Within DFT-PBEsol, CdAs2O6 (space group P-31m) (+3% biaxial strain in the (0001) plane) (remark: without LO-TO splitting) is found to have a top zone-centre optical mode of 699 cm⁻¹.
Within PET-OMAD-S (machine-learned potential), Cs2Ca2Cl5Br (space group Cmmm) (remark: without LO-TO splitting) is found to have a top zone-centre optical mode of 265 cm⁻¹.
Within DFT-r2SCAN, AuCu3-type ScPd₃ (remark: without LO-TO splitting) is found to have a top zone-centre optical mode of 208 cm⁻¹.
TaNbWSi6 (space group P2) was studied in PET-OMat-S (machine-learned potential) (remark: without LO-TO splitting), where its top zone-centre optical mode equals 413 cm⁻¹.
Within SevenNet-l3i5 (machine-learned potential), V₂CoNiSi₈ (space group R3m) (remark: without LO-TO splitting) is found to have a top zone-centre optical mode of 477 cm⁻¹.
Within CHGNet 0.3.0 (machine-learned potential), HfWO5 (space group Pm) (remark: without LO-TO splitting) is found to have a top zone-centre optical mode of 845 cm⁻¹.
When ZrO2 (monoclinic, P21/c) is measured, the highest zone-centre phonon is 757 cm⁻¹ (highest Raman-active mode, Raman spectroscopy). Within DFT-PBEsol, anatase-type ZrO₂ (space group I4₁/amd) (remark: without LO-TO splitting) is found to have a top zone-centre optical mode of 618 cm⁻¹.
In the lab, CuO (monoclinic (tenorite), C2/c) at ambient pressure shows a highest zone-centre phonon of 625 cm⁻¹ (powder, 300 K, Raman spectroscopy). Within DFT-PBEsol, NaCl-type CuO (P = 8 GPa) (remark: without LO-TO splitting) is found to have a top zone-centre optical mode of 411 cm⁻¹.
Within SevenNet-0 (machine-learned potential), Li₂NbBiO₆ (space group R3) (remark: without LO-TO splitting) is found to have a top zone-centre optical mode of 681 cm⁻¹.
In₂Au₃Sn₂ (space group C2/m) was studied in PET-OMat-S (machine-learned potential) (remark: doubtful: it relaxed to a cell whose proportions differ from the given one's by over 8%; without LO-TO splitting), where its top zone-centre optical mode equals 122 cm⁻¹.
Within PET-OMAD-S (machine-learned potential), YAl₂BSb₄ (space group P3m1) (remark: without LO-TO splitting) is found to have a top zone-centre optical mode of 509 cm⁻¹.
Within DFT-PBE, hcp Pd (space group P63/mmc) (remark: without LO-TO splitting) is found to have a top zone-centre optical mode of 207 cm⁻¹.
B2 YRh (space group Pm3̄m) (uniaxial strain ε = -0.75% along [001]) was studied in PET-OMAD-S (machine-learned potential) (remark: without LO-TO splitting), where its top zone-centre optical mode equals 148 cm⁻¹.
ordered AlAs₀.₅Sb₀.₅ (space group P4̄m2) (uniaxial strain ε = -1% along [110]) was studied in DFT-PBEsol (remark: without LO-TO splitting), where its top zone-centre optical mode equals 358 cm⁻¹.
Experimentally, unstrained RbF (Fm-3m) has a highest zone-centre phonon of 156 cm⁻¹ (far-infrared reflection). rock-salt RbF (space group Fm-3m) (-1% biaxial strain in the (110) plane) was studied in RPBE+D3 (remark: without LO-TO splitting), where its top zone-centre optical mode equals 147 cm⁻¹.
Within PET-MAD-S 1.6 (machine-learned potential), BaCa₂F₆ (space group P3̄m1) (remark: without LO-TO splitting) is found to have a top zone-centre optical mode of 384 cm⁻¹.